Relaxed structures from a DFT study of interstitial P in GeO2 (P42/mnm)

They can include metastable forms and reference structures, such as a clean host or a free molecule. Learned potentials proposed many of the starting structures, and made any amorphous part.

A periodic cell (Ge32O64P, charge +3), relaxed in r2SCAN with forces of up to 0.43 eV/Å left:
97
Lattice="0 8.8233 -5.7402 8.8233 0 -5.7402 -8.8233 0 -5.7402" pbc="T T T"
O 0.814 7.957 -15.8
O -1.402 7.459 -14.369
Ge -0.106 8.724 -14.342
O -0.875 5.278 -12.977
O -3.557 7.927 -12.968
O 0.838 3.527 -12.922
Ge -2.208 6.607 -12.906
Ge 2.181 6.617 -12.941
O 5.266 7.927 -12.893
O 0.849 7.961 -12.946
Ge -0.083 4.456 -11.557
O 1.192 1.364 -11.455
O -1.364 3.061 -11.502
Ge -4.402 4.42 -11.473
O -3.039 5.744 -11.489
O 1.345 5.702 -11.493
O -5.785 7.482 -11.483
O -1.326 7.458 -11.504
O 3.038 7.459 -11.499
O 7.422 7.459 -11.492
Ge -4.354 8.699 -11.524
Ge 0.005 8.807 -11.501
Ge 4.376 8.822 -11.487
O -0.816 0.914 -10.06
P 1.344 2.063 -10.06
Ge -2.258 2.216 -10.06
Ge 3.455 2.464 -10.06
O 5.085 3.421 -10.06
O 0.677 3.457 -10.06
O -3.554 3.555 -10.061
O -5.262 5.283 -10.061
O -0.844 5.263 -10.06
O 3.554 5.251 -10.061
Ge -6.633 6.599 -10.06
Ge -2.174 6.599 -10.062
Ge 2.18 6.611 -10.06
Ge 6.602 6.616 -10.062
O -3.504 7.895 -10.061
O 5.24 7.947 -10.06
O 0.854 7.951 -10.06
O 1.192 1.364 -8.665
O -5.753 3.075 -8.656
O -3.083 1.335 -8.623
O -1.364 3.061 -8.618
Ge -4.402 4.421 -8.649
Ge -0.084 4.457 -8.563
O -7.49 5.745 -8.627
O -3.038 5.744 -8.633
O 1.344 5.701 -8.628
O 5.788 5.753 -8.637
O -5.785 7.483 -8.638
O -1.327 7.458 -8.618
O 3.039 7.459 -8.622
Ge -4.353 8.699 -8.596
Ge 0.006 8.805 -8.619
Ge 4.377 8.821 -8.633
Ge 4.441 4.56 -8.529
O 3.171 3.17 -8.419
Ge -6.588 2.231 -7.257
O -5.249 5.348 -7.251
O -5.302 0.835 -7.153
O -0.891 0.835 -7.181
O 3.522 0.836 -7.228
Ge -2.23 2.203 -7.188
Ge 6.594 2.202 -7.194
O 0.838 3.527 -7.198
O -3.515 3.603 -7.213
O 5.309 3.602 -7.167
Ge -2.209 6.607 -7.214
Ge 2.182 6.616 -7.181
O 0.849 7.96 -7.174
Ge 2.234 2.231 -7.124
O -0.875 5.278 -7.143
O 3.576 5.348 -7.131
O -5.652 3.169 -5.961
Ge -4.386 4.561 -5.853
O -3.092 1.33 -5.75
O 1.342 1.339 -5.766
O 5.741 1.335 -5.758
O 1.334 5.745 -5.753
Ge -0.105 8.725 -5.777
O -1.385 3.062 -5.735
O 3.07 3.076 -5.726
Ge -0.004 4.394 -5.734
O -3.037 5.752 -5.744
O -5.152 0.714 -4.32
O -0.837 0.826 -4.32
O 3.527 0.851 -4.32
Ge -2.139 2.12 -4.319
Ge 2.2 2.2 -4.321
O 0.843 3.524 -4.319
O -0.87 5.27 -4.32
O -3.091 1.329 -2.89
O 1.343 1.339 -2.874
O -1.385 3.063 -2.905
Ge -0.004 4.394 -2.905
O -0.89 0.835 -1.459

A periodic cell (Ge78O156P, charge +3), relaxed in r2SCAN with forces of up to 0.21 eV/Å left:
235
Lattice="0 13.235 2.8701 -13.235 0 2.8701 8.8233 4.4117 11.4803" pbc="T T T"
O -5.275 0.851 1.449
O -0.838 0.886 1.436
Ge -2.262 2.223 1.44
O -0.861 5.283 1.436
O 1.196 1.372 2.815
O -7.492 1.345 2.874
O -3.067 1.331 2.871
O -12.037 1.37 2.927
O -5.79 3.079 2.889
O -1.372 3.074 2.88
Ge -4.418 4.429 2.873
Ge -0.093 4.479 2.93
O 1.353 5.707 2.865
O -7.415 5.791 2.884
O -3.057 5.752 2.868
O -1.353 7.464 2.868
Ge -0.019 8.817 2.863
O -1.4 11.837 2.877
P -11.862 2.082 4.306
Ge -6.526 2.125 4.303
Ge -2.227 2.197 4.316
Ge -9.746 2.478 4.306
O -8.124 3.443 4.305
O -12.554 3.471 4.308
O -3.574 3.546 4.304
O 0.852 3.543 4.285
O -9.667 5.252 4.306
O -5.265 5.289 4.308
Ge -11.052 6.623 4.307
Ge -2.23 6.635 4.31
Ge 2.185 6.636 4.322
Ge -6.561 6.679 4.304
O -7.966 7.95 4.302
O -3.56 7.96 4.295
O 0.842 7.957 4.295
O -9.686 9.663 4.307
O -5.261 9.662 4.305
O -0.874 9.669 4.301
Ge -6.593 10.988 4.299
Ge -2.259 10.964 4.302
O -3.555 12.355 4.296
O 0.832 12.37 4.303
Ge 2.247 2.248 4.378
O -0.877 5.287 4.352
O -5.79 3.079 5.718
O -1.349 3.056 5.735
Ge -4.406 4.419 5.744
O 1.345 5.746 5.743
O -7.415 5.789 5.725
O -3.07 5.759 5.741
O -10.179 7.453 5.74
O -1.356 7.476 5.739
Ge -8.819 8.812 5.741
Ge -4.397 8.806 5.744
Ge -0.011 8.812 5.738
O -7.464 10.145 5.733
O -11.902 10.165 5.735
O 1.334 10.169 5.732
O -1.404 11.839 5.728
O -10.166 11.866 5.745
O -5.749 11.86 5.734
Ge -8.743 13.105 5.708
Ge -4.401 13.194 5.731
O 3.084 3.085 5.78
Ge 0.001 4.398 5.764
Ge -8.762 4.595 5.845
O -5.742 7.488 5.757
O 3.042 7.495 5.752
O -3.08 10.144 5.751
Ge -0.114 13.118 5.757
O -10.035 3.182 5.95
Ge -6.612 2.218 7.178
O -3.563 3.545 7.172
O 0.857 3.542 7.182
O -7.898 3.63 7.205
O 5.283 3.558 7.197
O -5.271 5.267 7.18
O -0.86 5.26 7.182
O 3.558 5.279 7.194
O -9.65 5.355 7.244
Ge -6.582 6.637 7.207
Ge -2.199 6.608 7.174
Ge 2.202 6.617 7.183
O -7.962 7.947 7.176
O -3.543 7.951 7.18
O 0.852 7.961 7.167
O -9.679 9.665 7.173
O -5.249 9.657 7.182
O -0.863 9.68 7.168
O 3.557 9.683 7.171
Ge -11.035 10.996 7.17
Ge -6.576 10.97 7.178
Ge -2.225 10.995 7.196
Ge 2.207 11.013 7.166
O -7.901 12.3 7.173
O -3.549 12.353 7.177
O 0.86 12.388 7.155
O -9.553 13.949 7.172
O -5.247 14.048 7.175
O -0.884 14.071 7.17
O -5.744 3.054 8.614
O -1.351 3.06 8.613
O 3.06 3.067 8.622
Ge -4.406 4.406 8.617
Ge -0.002 4.404 8.617
Ge 4.406 4.412 8.626
O -3.062 5.749 8.607
O -7.455 5.775 8.63
O 1.342 5.753 8.613
O 5.756 5.758 8.619
O -5.74 7.479 8.632
O -1.341 7.471 8.602
O 3.061 7.474 8.613
Ge -8.819 8.809 8.616
Ge -4.39 8.803 8.617
Ge 0.003 8.821 8.595
Ge 4.407 8.819 8.609
O -7.463 10.148 8.619
O -3.064 10.155 8.628
O 1.344 10.178 8.596
O -10.168 11.872 8.595
O -5.747 11.864 8.619
O -1.351 11.88 8.604
O 3.056 11.903 8.588
Ge -8.742 13.107 8.637
Ge -4.395 13.201 8.625
Ge -0.011 13.232 8.609
Ge 4.393 13.252 8.608
O -7.494 14.582 8.602
O -3.075 14.573 8.615
O 1.348 14.593 8.597
Ge -8.792 4.434 8.656
O -0.868 5.266 10.049
Ge -2.199 6.611 10.023
Ge 2.204 6.612 10.044
Ge 6.598 6.613 10.048
O 0.874 7.971 10.026
O 5.264 7.964 10.048
O -5.253 9.661 10.048
O -0.848 9.689 10.028
O 3.553 9.692 10.035
Ge 2.208 11.041 10.022
O 0.859 12.387 10.034
O 5.257 12.392 10.034
O -9.708 14.08 9.99
O -5.279 14.09 10.033
O -0.857 14.1 10.038
O 3.539 14.103 10.035
Ge -2.211 15.437 10.049
O -3.547 3.555 10.056
O 0.853 3.552 10.053
O -5.262 5.27 10.055
O 3.545 5.265 10.057
Ge -6.61 6.621 10.066
O -3.537 7.947 10.052
O -7.962 7.959 10.054
Ge -6.589 10.991 10.052
Ge -2.197 11.027 10.05
O -7.946 12.356 10.081
O -3.552 12.365 10.057
Ge 2.201 15.443 10.07
O -1.318 7.489 11.444
Ge 0.035 8.844 11.437
Ge -4.418 4.405 11.481
Ge -0.015 4.413 11.474
Ge 4.395 4.403 11.484
O 5.756 5.748 11.491
O -3.056 5.763 11.495
O 1.322 5.773 11.493
O -5.745 7.466 11.499
O 3.073 7.466 11.475
O 7.455 7.486 11.481
Ge -4.397 8.807 11.47
Ge 4.398 8.832 11.469
O -7.476 10.165 11.48
O -3.056 10.155 11.485
O 1.365 10.194 11.46
O 5.763 10.165 11.474
O -5.759 11.886 11.477
O -1.364 11.909 11.472
O 3.071 11.904 11.456
Ge -4.421 13.238 11.478
Ge -0.007 13.236 11.476
Ge 4.402 13.247 11.47
O -7.502 14.603 11.463
O -3.071 14.578 11.483
O 1.339 14.58 11.486
O 5.747 14.579 11.462
Ge -2.159 6.653 12.845
O -0.827 9.767 12.848
O -5.293 5.246 12.922
Ge 2.209 6.627 12.908
O -3.552 7.952 12.944
O 0.927 8.043 12.887
O 5.243 7.969 12.92
O -5.283 9.701 12.872
O 3.551 9.692 12.911
Ge 6.591 11.05 12.908
Ge -6.648 11.055 12.903
Ge -2.226 11.051 12.905
Ge 2.233 11.06 12.882
O -3.568 12.37 12.921
O 0.853 12.365 12.912
O 5.261 12.379 12.902
O -5.284 14.087 12.91
O -0.864 14.085 12.919
O 3.548 14.096 12.905
O 7.949 14.087 12.912
Ge -6.615 15.442 12.908
Ge -2.208 15.435 12.916
Ge 2.198 15.44 12.92
Ge 6.586 15.42 12.891
O 5.267 16.784 12.922
O -0.882 5.247 12.964
O -1.206 7.588 14.141
Ge 0.061 9.007 14.247
Ge -4.503 8.893 14.295
O -5.765 11.88 14.343
O 3.077 11.905 14.331
Ge -4.426 13.238 14.347
Ge -0.002 13.231 14.346
Ge 4.407 13.238 14.336
O 1.352 14.563 14.349
O 5.741 14.559 14.332
Ge 8.711 17.529 14.331
O -3.056 10.118 14.36
O -1.355 11.866 14.354
O -3.073 14.577 14.352
O -5.756 16.285 14.355
O -1.354 16.296 14.36
O 3.067 16.285 14.353
O 0.878 16.759 15.747
O -3.57 12.364 15.783
Ge -2.208 15.421 15.781
O -3.549 16.796 15.802

A periodic cell (Ge32O64P, charge +3), relaxed in HSE06 with forces of up to 0.15 eV/Å left:
97
Lattice="0 8.8233 -5.7402 8.8233 0 -5.7402 -8.8233 0 -5.7402" pbc="T T T"
O 0.796 7.956 -15.8
O -1.404 7.445 -14.366
Ge -0.119 8.723 -14.349
O -0.875 5.268 -12.975
O -3.562 7.93 -12.965
O 0.841 7.964 -12.951
O 0.841 3.536 -12.922
Ge -2.208 6.606 -12.904
Ge 2.178 6.621 -12.941
O 5.261 7.93 -12.896
Ge -0.088 4.456 -11.558
O -1.368 3.055 -11.504
Ge -4.396 4.424 -11.47
O 1.338 5.71 -11.494
O -3.034 5.753 -11.489
O 7.419 7.445 -11.495
O -5.786 7.483 -11.479
O -1.33 7.453 -11.504
O 3.032 7.453 -11.499
Ge -4.351 8.699 -11.527
Ge 0.009 8.805 -11.507
Ge 4.374 8.822 -11.487
O 1.182 1.364 -11.442
O -0.862 0.874 -10.06
P 1.372 2.073 -10.06
Ge -2.26 2.21 -10.061
Ge 3.476 2.468 -10.06
O 5.078 3.422 -10.06
O 0.672 3.46 -10.06
O -3.553 3.563 -10.06
O 3.551 5.242 -10.061
O -5.255 5.28 -10.061
O -0.845 5.258 -10.06
Ge -6.634 6.603 -10.061
Ge -2.175 6.604 -10.06
Ge 2.173 6.61 -10.061
Ge 6.597 6.614 -10.06
O -3.508 7.895 -10.06
O 0.853 7.959 -10.06
O 5.238 7.954 -10.06
O 1.182 1.364 -8.679
O -5.754 3.072 -8.659
Ge -4.396 4.424 -8.651
O -3.091 1.348 -8.619
O -1.368 3.055 -8.616
Ge -0.088 4.456 -8.563
O 1.339 5.71 -8.627
O -7.483 5.751 -8.628
O -3.034 5.752 -8.632
O 5.78 5.756 -8.637
O -5.786 7.483 -8.642
O -1.329 7.454 -8.617
O 3.032 7.452 -8.622
Ge -4.351 8.7 -8.594
Ge 0.008 8.805 -8.613
Ge 4.374 8.822 -8.634
Ge 4.437 4.567 -8.523
O 3.188 3.152 -8.42
Ge -6.579 2.239 -7.264
O -5.25 5.341 -7.251
O -5.301 0.831 -7.156
O -0.889 0.825 -7.183
O 3.523 0.831 -7.225
Ge -2.23 2.205 -7.187
Ge 6.594 2.204 -7.193
O 0.841 3.536 -7.198
O -3.515 3.617 -7.215
O 5.308 3.616 -7.165
Ge -2.208 6.606 -7.218
Ge 2.178 6.621 -7.179
O 0.841 7.964 -7.17
Ge 2.244 2.239 -7.118
O -0.875 5.268 -7.145
O 3.574 5.341 -7.13
O -5.635 3.152 -5.961
Ge -4.386 4.567 -5.858
O -3.077 1.329 -5.752
O 1.35 1.349 -5.769
O 5.732 1.347 -5.761
O 1.34 5.751 -5.753
Ge -0.119 8.723 -5.772
O -1.383 3.054 -5.734
O 3.069 3.072 -5.722
Ge -0.001 4.394 -5.733
O -3.042 5.756 -5.743
O -5.121 0.731 -4.32
O -0.827 0.821 -4.32
O 3.528 0.845 -4.32
Ge -2.125 2.11 -4.321
Ge 2.2 2.199 -4.32
O 0.843 3.533 -4.32
O -0.867 5.263 -4.32
O -3.077 1.329 -2.888
O 1.349 1.349 -2.872
O -1.383 3.054 -2.906
Ge -0.001 4.394 -2.907
O -0.889 0.825 -1.457

A periodic cell (Ge32O64P, charge +3), relaxed in DD-RSH-CAM:
97
Lattice="0 8.8233 -5.7402 8.8233 0 -5.7402 -8.8233 0 -5.7402" pbc="T T T"
O 0.789 7.958 -15.8
O -1.405 7.437 -14.365
Ge -0.127 8.724 -14.354
O -0.875 5.261 -12.973
O -3.565 7.935 -12.959
O 0.839 7.97 -12.953
O 0.843 3.542 -12.924
Ge -2.208 6.606 -12.911
Ge 2.178 6.622 -12.945
O 5.259 7.935 -12.902
Ge -0.089 4.454 -11.559
O -1.368 3.048 -11.503
Ge -4.392 4.429 -11.469
O 1.336 5.718 -11.495
O -3.029 5.76 -11.493
O -1.333 7.448 -11.506
O 3.027 7.448 -11.501
O -5.787 7.483 -11.477
Ge -4.352 8.702 -11.523
Ge 0.01 8.801 -11.509
Ge 4.375 8.819 -11.487
O 1.166 1.373 -11.42
O -0.899 0.842 -10.06
P 1.375 2.087 -10.06
Ge -2.264 2.204 -10.06
Ge 3.484 2.472 -10.06
O 5.067 3.425 -10.06
O 0.664 3.458 -10.06
O -3.551 3.568 -10.06
O 3.548 5.234 -10.061
O -5.248 5.277 -10.061
O -0.845 5.251 -10.06
Ge -6.632 6.606 -10.06
Ge -2.175 6.604 -10.061
Ge 2.171 6.609 -10.06
Ge 6.595 6.613 -10.061
O -3.507 7.896 -10.06
O 0.853 7.962 -10.06
O 5.235 7.958 -10.06
O 1.167 1.373 -8.7
O -5.752 3.069 -8.663
Ge -4.392 4.429 -8.652
O -3.096 1.353 -8.616
O -1.368 3.048 -8.617
Ge -0.089 4.454 -8.562
O 1.336 5.717 -8.626
O -7.481 5.757 -8.63
O -3.029 5.76 -8.628
O 5.776 5.76 -8.64
O -1.333 7.447 -8.615
O 3.027 7.448 -8.62
O -5.787 7.483 -8.644
Ge -4.352 8.702 -8.598
Ge 0.01 8.801 -8.612
Ge 4.375 8.819 -8.633
Ge 4.436 4.569 -8.519
O 3.199 3.141 -8.416
Ge -6.571 2.248 -7.269
O -5.252 5.335 -7.251
O -5.299 0.827 -7.158
O -0.884 0.82 -7.184
O 3.525 0.827 -7.223
Ge -2.228 2.206 -7.19
Ge 6.595 2.205 -7.191
O 0.843 3.542 -7.197
O -3.515 3.624 -7.217
O 5.308 3.623 -7.164
Ge -2.208 6.606 -7.21
Ge 2.178 6.622 -7.176
O 0.839 7.97 -7.168
Ge 2.252 2.248 -7.111
O -0.875 5.261 -7.148
O 3.571 5.335 -7.129
O -5.624 3.14 -5.964
Ge -4.388 4.568 -5.862
O -3.065 1.331 -5.754
O 1.355 1.355 -5.771
O 5.728 1.353 -5.765
O 1.342 5.757 -5.75
O -1.404 7.437 -5.755
Ge -0.126 8.724 -5.766
O -1.381 3.046 -5.736
O 3.071 3.069 -5.718
Ge -0.002 4.397 -5.733
O -3.048 5.759 -5.74
O -5.098 0.744 -4.32
O -0.821 0.815 -4.32
O 3.529 0.838 -4.32
Ge -2.112 2.102 -4.32
Ge 2.201 2.2 -4.321
O 0.841 3.54 -4.32
O -0.867 5.257 -4.32
O -3.065 1.33 -2.886
O 1.355 1.355 -2.87
O -1.381 3.047 -2.905
Ge -0.002 4.397 -2.908
O -0.884 0.82 -1.456
